At the HSE03 level, BeTe [F-43m] shows a computed band gap of 2.5 eV. Experiment gives it a band gap of 2.8 eV (indirect). According to hybrid DFT (HSE06), CaLaScO4 [No. 107] has a computed band gap of 4.0 eV. According to DFT (r2SCAN), inverse perovskite LiBaF3 has a computed band gap of 7.3 eV. Measurements on it find an optical gap of 10.08 eV (single crystal, VUV absorption edge). According to HSE06@PBE, GeSiO4 [No. 5] ((001) in-plane biaxial strain of +4.5%, no out-of-plane cell relaxation) has a computed band gap of 5.9 eV. At the DFT (PBEsol) level, Cd5S4Se [R3m] (-1.6% biaxial strain in the (10-10) plane) shows a computed band gap of 0.6 eV. According to DFT (PBE), a two-dimensional structure of MgCdCl4 (constrained to the MgZnCl4 lattice) has a computed band gap of 4.4 eV. According to hybrid DFT (HSE06), La2ScLuO6 [No. 6] (+1% strain applied along the [001] axis) has a computed band gap of 5.2 eV. At the LAK level, Cs2Sn2Cl3Br3 [No. 115] (+1.2% strain applied along the [100] axis) shows a computed band gap of 1.2 eV. Measurements on unstrained CsSnCl1.5Br1.5 (alloy, Pm-3m) find a band gap of 2.26 eV (diffuse reflectance).